DFT results

| crystal | symmetry | case | experiment | functional | remark | result |
|---|---|---|---|---|---|---|
| HfTe$_2$ | #164 | two-dimensional structure, 3 layers thick | - | DFT-PBEsol | - | N(E) within ~0.2 eV of E$_F$ 0.276 states/eV per atom |
| Ta2WCN2 | Amm2 | (010) surface, 4.6 Å film | - | DFT-PBE | - | N(E) within ~0.2 eV of E$_F$ 0.980 states/eV per atom |
| SbSI | #62 | - | optical gap = 1.95 eV (paraelectric, 300 K, optical absorption edge) | r2SCAN+rVV10 | - | theoretical width of the largest electronic gap close to E$_F$ 1.825 eV; theoretical energy gap between occupied and unoccupied states 1.825 eV |
| In$_2$AlAs$_2$Sb | #44 | - | - | PBE+D3(BJ) | - | theoretical energy gap between occupied and unoccupied states 0.051 eV |
| LaAlO$_3$ | #140 | point defect V$_\text{Al}^{0}$, 40-site supercell, all Δμ = 0 relative to the elemental phases | - | DFT-PBE | - | E$_{form}$ 11.67 eV |
| RuO$_2$ | #141 | (110) surface, 6.7-Å-thick slab | - | DFT-PBEsol | - | N(E) within ~0.2 eV of E$_F$ 0.899 states/eV per atom |
| NbS$_2$ | #141 | (001) surface, 11.9-Å-thick slab | - | DFT-PBEsol | - | average nearest-neighbour interatomic distance 2.391 Å; slab thickness between the outermost nuclei 9.924 Å; shortest interatomic distance 2.314 Å |
| orthorhombic CaH$_2$ | - | - | a = 5.995, b = 3.598, c = 6.806 Å (293 K, diffraction, on the paper's own axes) | DFT-PBE | - | lattice parameter along the a axis 5.902 Å; length of lattice vector b 3.571 Å; unit cell dimension c 6.766 Å |
| PtNiGe$_2$ | #11 | - | - | DFT-PBEsol | - | N(E) within ~0.2 eV of E$_F$ 0.358 states/eV per atom |
| SnO | #31 | two-dimensional structure, 2 layers thick | SnO (P4/nmm): electron affinity = 3.8 eV (printed film about 4 nm thick, UPS) | r2SCAN+rVV10 | - | CBM depth below vacuum 3.15 eV |
| Fe$_2$InSb | #4 | (100) surface, 5.0-Å-thick slab | - | DFT-PBEsol | - | surface energy γ 0.73 J/m² |
| ScTlS$_2$ | #194 | (11$\bar{2}$0) surface, 9.5-Å-thick slab | - | DFT-r2SCAN | - | CBM depth below vacuum 2.68 eV |
| In4Ga4Sb3AsBi4 | R3m | - | - | DFT-PBEsol | doubtful | formation energy 0.04 eV atom⁻¹ |
| ordered AlSb$_{0.5}$P$_{0.5}$ | #160 | (11$\bar{2}$0) surface, 4.1-Å-thick slab | - | DFT-r2SCAN | doubtful: it includes the strain energy of another functional's geometry | surface energy γ 0.55 J/m² |
| Cd$_2$ZnSeTe$_2$ | #44 | (010) surface, 10.9-Å-thick slab | - | PBE0@PBE | - | VBM depth below vacuum 5.97 eV |
| TiSn$_3$S$_7$Se | #8 | point defect Se$_\text{Sn}^{0}$ (next to 6 S), 24 atoms/cell | - | DFT-r2SCAN | - | average displacement of first-nearest-neighbor atoms away from the defect site -0.038 Å; maximum change in position of a host atom 0.085 Å |
| spinel CdCr2Se4 | Fd-3m | neutral Se interstitial, 28-atom cell | - | DFT-PBEsol | - | maximum change in position of a host atom 1.276 Å |
| Sn$_4$As$_3$ | #166 | (10$\bar{1}$1) surface, 10.7-Å-thick slab | - | DFT (LDA) | doubtful: it includes the strain energy of another functional's geometry | surface energy γ 0.65 J/m² |
| AlTaCSi | #160 | (11$\bar{2}$0) surface, 4.6-Å-thick slab | - | DFT-PBE | - | surface energy γ 1.93 J/m² |
| CoNiCu | #107 | (100) surface, 6.2-Å-thick slab | - | DFT-r2SCAN | - | N(E) within ~0.2 eV of E$_F$ 0.798 states/eV per atom; degree of spin polarisation around E$_F$ -61.31 %; highest spin moment of any atom 2.085 Bohr magnetons |
| monoclinic NaOH | - | (010) surface, 5.1-Å-thick slab | - | HSE06@PBE | - | CBM depth below vacuum 1.55 eV |
| Ta4NbMo3C6 | Pm | - | - | PET-OMat-S (machine-learned potential) | - | cell volume per atom 12.0 A^3/atom |
| WTiC2 | - | (11-20) film, about 8 Å thick ({110} on the underlying cubic axes), with Zr for the outermost Ti | - | DFT-PBEsol | - | N(E) within ~0.2 eV of E$_F$ 0.470 states/eV per atom |
| cubic ScN | - | (110) surface, 11.1-Å-thick slab | - | DFT-PBE | - | N(E) within ~0.2 eV of E$_F$ 0.063 states/eV per atom |